DFT results

[PET-OMat-S (machine-learned potential)] AgCuAl intermetallic [P3m1]: polycrystalline shear modulus in the Voigt-Reuss-Hill approximation = 32.13 GPa, modulus of elasticity (Hill average) = 87.67 GPa, C11 = 146.3 GPa, C12 = 91.43 GPa, C13 = 76.29 GPa, C33 = 189.3 GPa
[PET-OMAD-S (machine-learned potential)] Y3PbC (yttrium lead carbide) [Pm-3m]: polycrystalline shear modulus in the Voigt-Reuss-Hill approximation = 63.24 GPa, modulus of elasticity (Hill average) = 149.7 GPa, C11 = 180.1 GPa, C12 = 28.22 GPa, C44 = 55.94 GPa, Poisson's ratio (Voigt–Reuss–Hill average) = 0.184
[PET-OMAD-S (machine-learned potential)] akimotoite (MgSiO3), pressurized to 9 GPa: polycrystalline shear modulus in the Voigt-Reuss-Hill approximation = 138.6 GPa, modulus of elasticity (Hill average) = 348.3 GPa, C11 = 480.3 GPa, C12 = 171.8 GPa, C13 = 115.1 GPa, C33 = 396.7 GPa [observed: MgSiO3 (R-3) at ambient pressure: shear modulus = 131 GPa (single crystal, Brillouin spectroscopy); MgSiO3 (ilmenite structure, R-3) at ambient pressure: C12 = 168 GPa (298 K); MgSiO3 (ilmenite, R-3) at ambient pressure: C11 = 472 GPa (single crystal), C13 = 70 GPa (single crystal), C33 = 382 GPa (single crystal); MgSiO3 (phase not stated) at ambient pressure: Young's modulus = 90 GPa (ceramic)]
[PBEsol] CsAu intermetallic [Pm-3m]: polycrystalline shear modulus in the Voigt-Reuss-Hill approximation = 8.27 GPa, modulus of elasticity (Hill average) = 21.06 GPa, C11 = 22.53 GPa, C12 = 11.92 GPa, C44 = 11.14 GPa